Calculated properties

BaSn(BO3)2 (space group R-3)
functional: hybrid DFT (HSE06)
calculated energy band gap: 5.72 eV

calcium oxide
functional: DFT (r2SCAN)
calculated energy band gap: 4.20 eV
experimental value: band gap = 7.0 eV

KPb2F5 (space group Imm2)
functional: hybrid DFT (HSE06)
calculated energy band gap: 5.14 eV

Na2BaMgV2O8 (space group P-3m1)
functional: PBE0
calculated energy band gap: 6.17 eV

CdGa2Se2S2 (space group P21)
functional: HSE06+D3
calculated energy band gap: 2.88 eV
experimental value: CdGa2Se2S2 (phase not stated): band gap = 2.67 eV (300 K, direct, absorption)

magnesium tellurite (space group R-3)
functional: HSE06+D3
calculated energy band gap: 4.59 eV

Ca4PtO6 (space group C2/m)
functional: DFT (r2SCAN)
calculated energy band gap: 2.38 eV

β-dysprosium, non-spin-polarized
functional: DFT (r2SCAN)
remark: 4f levels left out
calculated energy band gap: 0.00 eV
experimental value: Dy (phase not stated): band gap = 0 eV (metallic, no gap)

CuAlSiSe4 (space group I222)
functional: HSE06+D3
calculated energy band gap: 2.12 eV

ordered BeTe0.5Se0.5 (space group I-42d)
functional: HSE06+D3
calculated energy band gap: 2.82 eV

pyrochlore La2Hf2O7 (space group Fd-3m)
functional: r²SCAN+rVV10
calculated energy band gap: 4.75 eV
experimental value: La2Hf2O7 (pyrochlore, Fd-3m): optical gap = 5.55 eV (film, indirect, annealed at 950 C, transmittance Tauc plot)

PbHg3Si2F18 (space group P-3)
functional: HSE06+D3
calculated energy band gap: 4.12 eV

BaNiAs (space group Cmce)
functional: DFT (r2SCAN)
calculated energy band gap: 0.22 eV

SrNdGaO4 (space group I4mm)
functional: GW (G0W0@r²SCAN)
remark: 4f levels left out
calculated energy band gap: 5.71 eV

CdI (space group C2/m)
functional: DD-r²SCANH with spin-orbit coupling
calculated energy band gap: 3.31 eV

ThAuGe (space group P63/mmc)
functional: r²SCAN+rVV10
calculated energy band gap: 0.00 eV

beryllium nitride (space group P63/mmc)
functional: hybrid DFT (HSE06)
calculated energy band gap: 4.65 eV
experimental value: Be3N2 (Ia-3): band gap = 3.8 eV (film, ellipsometry)

ScMgHf (space group P-3m1)
functional: DFT (r2SCAN)
calculated energy band gap: 0.00 eV

Cs2Cu(SH)S (space group P21/m)
functional: hybrid DFT (HSE06)
calculated energy band gap: 2.53 eV

CuPO4 (space group C2/c)
functional: DD-r²SCANH with spin-orbit coupling
calculated energy band gap: 2.61 eV

rock-salt KCl (space group Fm-3m)
functional: DD-r²SCANH
calculated energy band gap: 9.01 eV
experimental value: band gap = 8.4 eV (direct)

K2PbBe2F8 (space group R-3m)
functional: DFT (r2SCAN)
calculated energy band gap: 6.14 eV

TlCuGa2O4 (space group C2)
functional: HSE06+D3
calculated energy band gap: 2.97 eV

gallium oxychloride (space group Pmmn)
functional: r²SCAN+rVV10
calculated energy band gap: 4.51 eV

AcIr3B (space group Pm-3m)
functional: r²SCAN+rVV10
calculated energy band gap: 0.00 eV

Be9Te6Se2Br2 (space group Pmm2)
functional: DD-r²SCANH with spin-orbit coupling
calculated energy band gap: 2.75 eV

tetrarooseveltite (bismuth arsenate)
functional: DD-r²SCANH with spin-orbit coupling
calculated energy band gap: 4.50 eV

NdMgNi4 (space group F-43m)
functional: DFT (r2SCAN)
remark: 4f levels left out
calculated energy band gap: 0.00 eV

Rb2AgRhCl6 (space group P-3m1)
functional: hybrid DFT (HSE06)
calculated energy band gap: 2.77 eV

Na2Al2Si3O10 (space group P-1)
functional: DFT (r2SCAN)
calculated energy band gap: 5.70 eV

BaSbS3 (space group P21/c)
functional: r²SCAN+rVV10
calculated energy band gap: 1.46 eV

Ni2OsIr2 (space group C2/m)
functional: DFT (r2SCAN)
calculated energy band gap: 0.00 eV